zinc-blende CdTe by DFT-LDA => volume 33 Å³ per atom [experiment: volume = 34.01 Å³/atom (diffraction)]